Simulation summary

| compound | space group | case | experimental value | method | volume [Å³/atom] |
|---|---|---|---|---|---|
| HeSiO2 | Ima2 | - | - | PBE0 | 12.6 |
| MgAl3TiN5 | P3m1 | - | - | HSE06 hybrid DFT | 10.6 |
| InNi2Zr2 | P4/mbm | - | - | r2SCAN meta-GGA | 17.1 |
| CaPt4Pb2 | I4/mcm | - | - | r2SCAN meta-GGA | 20.9 |
| CuKO | I4_1/amd | - | CuKO (I-4m2): volume 19.82 Å³/atom (diffraction) | r2SCAN meta-GGA | 21.5 |
| Gd2C | R-3m | - | - | r2SCAN meta-GGA | 23.6 |
| ThSrCsF7 | Amm2 | - | - | HSE06 hybrid DFT | 21.4 |
| FePb3As8O24 | P2/m | - | - | r²SCAN+U+rVV10 | 12.0 |
| CuLiNa2F6 | Fm-3m | - | - | r2SCAN meta-GGA | 11.1 |
| Gd(OH)2Cl·H2O | P2_1/m | - | - | r²SCAN+rVV10 | 10.8 |
| Al2Pt2La | P4/nmm | - | - | r2SCAN meta-GGA | 19.5 |
| AlIn2NaF6 | Fm-3m | - | - | GGA-PBEsol | 14.2 |
| Cu2NaSiO4 | I-42m | - | - | r2SCAN meta-GGA | 10.7 |
| NaK2Sb | F-43m | - | - | HSEsol | 32.2 |
| Hf3TiNi2Si4 | Cm | - | - | r2SCAN meta-GGA | 15.0 |
| Pd2Ni5Y12 | Imm2 | - | - | r2SCAN meta-GGA | 23.9 |
| Ni9Hf2Sc | R-3m | - | - | r2SCAN meta-GGA | 12.5 |
| RbCsGeF6 | P312 | - | - | HSE06 hybrid DFT | 22.7 |
| Bi2O5 | C2/c | no spin | - | GGA-PBE | 14.2 |
| Cs2Cu2SnSe4 | Cm | - | - | HSE06 hybrid DFT | 31.9 |
| BaP6Te | P2_1/m | - | - | r2SCAN meta-GGA | 30.5 |
| IrLuGe | Pnma | - | volume 17.65 Å³/atom (diffraction) | r2SCAN meta-GGA | 17.8 |
| Ag2SiF6 | P-3m1 | - | - | r2SCAN meta-GGA | 11.8 |
| KBS2 (potassium metathioborate) | R-3c | - | volume 24.41 Å³/atom (diffraction) | r²SCAN+rVV10 | 24.0 |